Computed values

BaMnOsO6 (P-31m)
functional: DFT-PBEsol
calculated band gap E$_g$: 0.0 eV

C2H4N2NiS4 (P21/c)
functional: HISS
calculated band gap E$_g$: 3.8 eV

B2 cobalt monosilicide
functional: HSE12s
calculated band gap E$_g$: 0.0 eV

trigonal W$_3$VS$_2$Se$_4$Te$_2$ (P3m1)
functional: HSEsol
calculated band gap E$_g$: 0.0 eV

monoclinic Ba$_3$Sr$_3$Ir$_3$Al$_2$Ga (Cm), +1.6% axial strain along [010] at fixed cross-section
functional: DFT-HSE06
calculated band gap E$_g$: 0.0 eV

monoclinic Mo-Cu compound Mo$_5$Cu$_2$ (C2/m)
functional: DFT-HSE06
calculated band gap E$_g$: 0.0 eV

rhombohedral NaCl (common salt) (R3m), (11$\bar{2}$0) in-plane biaxial strain of -1.5%
functional: DFT-HSE06
calculated band gap E$_g$: 6.2 eV
experiment: unstrained NaCl (Fm-3m): band gap 8.75 eV

trigonal ordered Hg$_{0.375}$Zn$_{0.625}$S$_{0.75}$Te$_{0.25}$ (P3m1), -0.5% uniaxial deformation along [0001]
functional: DFT-PBEsol
calculated band gap E$_g$: 0.0 eV

triclinic C$_{11}$H$_{20}$N$_2$O$_3$ (P1)
functional: HSE06+D3(BJ)
calculated band gap E$_g$: 6.3 eV

triclinic Zn$_3$STe$_2$ (P1)
functional: DFT-HSE06
calculated band gap E$_g$: 1.3 eV

tetragonal Li$_2$EuGeS$_4$ (I$\bar{4}$2m), (100) in-plane biaxial strain of -0.75%
functional: DFT-HSE06
calculated band gap E$_g$: 1.6 eV
experiment: unstrained Li2EuGeS4 (I-42m): band gap 2.54 eV

tetragonal lead mercury telluride (PbHg$_4$Te$_5$) (I$\bar{4}$m2)
functional: M05-2X
remark: doubtful
calculated band gap E$_g$: 2.4 eV

InAl3N2As2 (Cmm2)
functional: HSEsol
calculated band gap E$_g$: 0.0 eV

SnTe (Pnma), +2.4% biaxial strain in the (100) plane
functional: LDA (VWN)
calculated band gap E$_g$: 0.5 eV
experiment: unstrained SnTe (rock salt): band gap 0.18 eV (300 K, direct)

Na5H4F (R-3m), -0.5% biaxial strain in the (0001) plane
functional: vdW-DF
calculated band gap E$_g$: 3.9 eV

rhombohedral MoS$_2$ (moly disulfide) (R$\bar{3}$m)
functional: HSE06+D3(BJ)
calculated band gap E$_g$: 0.0 eV